Calculated properties

Q: What does DFT-PBEsol give for YSiS (P3m1)?
A: The volume is 20 Å^3/atom.

Task: estimate the r2SCAN+U result for CaFe3Ti4O12 (Im-3).
Answer: volume 10 Å^3/atom

Q: What does HSE06+D3 give for InAl4Bi2Sb3 (C2)?
A: The volume is 30 Å^3/atom.

Q: What does DFT-r2SCAN give for Sn2SbTe2 (R3m)?
A: The volume is 33 Å^3/atom.

Task: estimate the DFT-r2SCAN result for Mg2HfZr3N6 (P63/mmc).
Answer: volume 12 Å^3/atom

Experimentally, GaS (P63/mmc) has a volume of 21.57 Å³/atom (diffraction).
Task: estimate the DFT-r2SCAN result for gallium(II) sulfide (P-3m1).
Answer: volume 23 Å^3/atom

In the lab, SbOF (Pnma) shows a volume of 16.62 Å³/atom (diffraction).
Task: estimate the DFT-r2SCAN result for L-antimony(III) oxyfluoride (Pnma).
Answer: volume 17 Å^3/atom

Task: estimate the DFT-r2SCAN result for YZn10Al2 (Fmmm).
Answer: volume 16 Å^3/atom